{"compound": "K2Lu2MnO5", "space_group": "R3m", "method": "DFT (r2SCAN)", "volume per atom [Å³/atom]": 14.8}
{"compound": "CoAs", "space_group": "P63/mmc", "method": "DFT (r2SCAN)", "volume per atom [Å³/atom]": 13.5, "experimental value": "CoAs (Cmcm): volume = 13.43 Å³/atom (diffraction)"}
{"compound": "B2Ta5Zn", "space_group": "I4/mcm", "method": "DFT-PBE", "volume per atom [Å³/atom]": 14.4}
{"compound": "CuF4K", "space_group": "C2/m", "method": "DFT (r2SCAN)", "volume per atom [Å³/atom]": 16.4}
{"compound": "BeAlPTe", "space_group": "Pmn21", "method": "r²SCAN+rVV10", "volume per atom [Å³/atom]": 21.4}
{"compound": "Mn2V4O13", "space_group": "C2/m", "method": "r²SCAN+U+rVV10", "volume per atom [Å³/atom]": 11.9}
{"compound": "Rb2(OH)Br", "space_group": "P21/m", "method": "r²SCAN+rVV10", "volume per atom [Å³/atom]": 25.5}
{"compound": "Co4O5Zn", "space_group": "P-4m2", "method": "r²SCAN+U", "volume per atom [Å³/atom]": 11.9}
{"compound": "Hf4N5", "space_group": "I4/m", "method": "DFT (r2SCAN)", "volume per atom [Å³/atom]": 12.6}
{"compound": "Hf2N4Ti", "space_group": "Imma", "method": "DFT (r2SCAN)", "volume per atom [Å³/atom]": 12.4}
{"compound": "Ga2OsSc", "space_group": "Pm-3m", "method": "DFT (r2SCAN)", "volume per atom [Å³/atom]": 15.9}
{"compound": "K2FeP2O7", "space_group": "P-421m", "method": "r²SCAN+U", "volume per atom [Å³/atom]": 15.1}
{"compound": "Li3O2Tl", "space_group": "P4/nmm", "method": "r²SCANh", "volume per atom [Å³/atom]": 11.4}
{"compound": "Br6Cs2GeSn", "space_group": "Pm", "method": "r²SCAN+rVV10", "volume per atom [Å³/atom]": 36.4}
{"compound": "NaMnVO4", "space_group": "P-1", "method": "r²SCAN+U", "volume per atom [Å³/atom]": 13.0, "experimental value": "NaMnVO4 (Pnma): volume = 12.49 Å³/atom (293 K, diffraction)"}
{"compound": "Bi2F2SSe", "space_group": "P4/nmm", "method": "HSE06+D3", "volume per atom [Å³/atom]": 17.9}